First-principles data

Calculations on Sn2HgBi2 (P4/mbm) with PET-OMat-S (machine-learned potential) (remark: without LO-TO splitting) yield a top optical phonon of 106 cm⁻¹.
Calculations on the (100) surface of LaRhNiGa2 (P4/nmm) (4.3 Å film) with PBEsol+DMFT yield a largest lasting moment of a d shell in the paramagnet of 0.057 μB, a largest instantaneous moment of a d shell of 1.193 μB and a mass enhancement of the quasiparticles of 1.142.
Calculations on NiPd3Cu2Sn2 (Pmmm) with r²SCAN yield a density of states within about 0.4 eV of the Fermi level of 0.470 states/eV per atom and an energy of mixing from Pd2CuSn and Ni2CuSn in the Pmmm structure of 12.94 meV/atom.
With GGA-PBEsol, we obtain for SnSSe (F-43m) a theoretical widest gap near the Fermi level of 0.521 eV and a theoretical gap between filled and empty levels of 0.521 eV. When SnSSe (alloy, P-3m1) is measured, the band gap is 1.59 eV (nanostructure, diffuse reflectance).
With r²SCAN, we obtain for SnGe2 (Imma) a density of states within about 0.2 eV of the Fermi level of 0.051 states/eV per atom.
Calculations on a (101)-cut slab of Y5RuAg4 (≈10-Å-thick layer, indices in the ordered crystal's lattice basis) with MGGAC yield a density of states within about 0.2 eV of the Fermi level of 0.740 states/eV per atom.
With PET-OMAD-S+D3(BJ) (machine-learned potential), we obtain for BaSrH2Br4 (Pm) a bulk modulus of 24 GPa.
With SevenNet-l3i5 (machine-learned potential), we obtain for neutral V_Cu (5-fold site) in Sr2AgCu3Sb4 (P-4m2) (relative to the pure elements, supercell of 30 atoms) a defect formation energy of 0.04 eV.